First-principles data

Compound; Symmetry; System; Theory; Remark; Result; expt.
MoCo₂B₄; Immm; (010)-plane biaxial strain: +3%, cell clamped out of plane; PBEsol; doubtful; E_strained − E_unstrained 32.37 meV atom⁻¹; -
ZrSn₃S₈; -; free-standing 2D crystal; r²SCAN; -; electron band mass 0.37 m_e; -
TeMoO6; P4/mbm; at 10 GPa; HSE06@PBE; -; theoretical energy gap 2.36 eV; -
CsKNiF₄; P4/mmm; -; PBE+U; -; largest single-site spin moment (m_max) 1.830 μB; -
polar orthorhombic ZrO₂; -; (001)-plane biaxial strain: -1%; GW (G0W0 from PBE); -; theoretical Eg (direct) 5.447 eV; unstrained ZrO2 (monoclinic, P21/c): smallest direct gap = 5.3 eV (electron energy loss spectroscopy)
diamond cubic Si; Fd-3m; -; r²SCAN; without LO-TO splitting; ω_max(Γ) 516 cm^-1; highest zone-centre phonon = 520 cm⁻¹ (diamond cubic, single crystal, micro-Raman)
ZnAl2O4 spinel; Fd-3m; -1.5% biaxial strain in the (001) plane; revPBE; -; electron band mass 0.35 m_e; -
ordered Cd₀.₅Hg₀.₅Te; P3m1; (0001)-plane biaxial strain: -1%; PET-OMat-S+D3(BJ) (machine-learned potential); without LO-TO splitting; ω_max(Γ) 146 cm^-1; -
Mo2Se3Te; P3m1; +2.4% biaxial strain in the (0001) plane; HSE06@PBE; -; theoretical Eg (direct) 1.140 eV; Mo2Se3Te (alloy, P63/mmc): optical gap = 1.42 eV (1 layer, photoluminescence peak)
CoNi₃Si₈; Imma; -; LDA; -; V/N 12.5 A^3/atom; -
Bi₂S₃; R3̄m; in the Bi₂Se₃ lattice; PBE+D3(BJ); -; electron band mass 0.22 m_e; Bi2S3 (Pnma): electron mass = 0.76 m_e (polycrystal, 3.4e+19 carriers per cm³, 295 K)
C54 TiSi₂; -; 6 GPa; r²SCAN; -; "maximum first-shell bond length around silicon 2.752 Å; dilatation ΔV/V -3.707 %"; -
VBr₃; -; free-standing 2D crystal, biaxial in-plane strain ε = +1%; MACE-MPA-0 (machine-learned potential); -; "E_strained − E_unstrained 0.964 meV atom⁻¹; mean normal membrane stress (tension positive) 0.320 N/m"; -
ZrWSi₂; Pmmm; -; r²SCAN; doubtful: it includes the strain energy of another functional's geometry; ΔHf -0.09 eV/atom; -
strontiofluorite (SrF₂); -; -; revPBE; -; theoretical Eg (direct) 7.155 eV; -
ZrWN; P3m1; on the lattice of ZrWC; SCAN; -; "density of states N(E) averaged over approximately EF ± 0.2 eV 0.391 states/eV per atom; mean Fermi velocity ⟨vF⟩ 5.811 10⁵ m/s"; -
FePt₃B₄; Cm; -; PW91; -; theoretical energy gap 0.00 eV; -
wurtzite ZnTe; P6₃mc; -; PBE0; -; theoretical energy gap 2.67 eV; ZnTe (P63mc): band gap = 2.3 eV (nanostructure, micro-photoluminescence of single nanowires at room temperature)
ordered Cd₀.₅Zn₀.₅MnTe₂; R3m; uniaxially strained by +0.8% along [112̄0]; PW91; doubtful; electron band mass 0.82 m_e; -
KLaZr₂O₆; Amm2; -; SevenNet-l3i5+D3(BJ) (machine-learned potential); -; lowest zone-center optical phonon frequency (negative if imaginary) -35.55 cm^-1; -
LaSc₂LuO₆; R3; -; r2SCAN+D3(BJ)-ATM; -; "stiffness matrix element C33 191.3 GPa; stiffness matrix element C44 74.98 GPa"; -
Pd₅InAs; P4/mmm; (001)-plane biaxial strain: +1.5%; PBEsol; -; "lattice parameter a 4.050 Å; unit-cell edge length c 6.863 Å; volumetric mass density 10.65 g/cm³; avg. NN distance rNN 2.591 Å; shortest Pd–neighbor distance in the first coordination shell 2.499 Å; maximum first-shell bond length around palladium 2.864 Å"; unstrained Pd5InAs (P4/mmm): a = 3.986, c = 6.981 Å (powder XRD)
Na4NiO3; Cc; -; r²SCAN; -; magnetization M 0.25 μB per atom; -
KLaSi₄; Pmmm; (100)-plane biaxial strain: +1%; MACE-MPA-0 (machine-learned potential); -; "E_strained − E_unstrained 0.962 meV atom⁻¹; mean in-plane stress (negative in compression) 0.672 GPa"; -
ordered AlP₀.₂₅Sb₀.₂₅As₀.₅; I4̄; (110)-plane biaxial strain: +0.8%; r²SCAN; -; out-of-plane strain normal to (110) -0.458 %; -
Lu₃Ni₁₁C₄; P6/mmm; -; PBE; -; V/N 11.4 A^3/atom; -
ordered Ta₀.₅Nb₀.₅P; Pmm2; +1.6% strain along [010], no Poisson relaxation; PBEsol; -; density of states N(E) averaged over approximately EF ± 0.2 eV 0.180 states/eV per atom; -
ordered FeSe₀.₅Te₀.₅; P4mm; (001)-plane biaxial strain: -3.6%, cell clamped out of plane; rev-vdW-DF2; -; magnetization M 0.92 μB per atom; -
BaSrTiSnO6; I-4; -; SevenNet-l3i5 (machine-learned potential); -; V/N 13.5 A^3/atom; -
cubic perovskite CsPbF₃; -; -; MACE-MPA-0 (machine-learned potential); without LO-TO splitting; ω_max(Γ) 133 cm^-1; -
BaSr₂MnO₅; I4/mcm; -; PBE+U; -; "lattice parameter a 7.015 Å; unit-cell edge length c 11.64 Å"; -
P5I2; R-3m; -; PBE+D3(BJ); -; density of states N(E) averaged over approximately EF ± 0.2 eV 0.333 states/eV per atom; -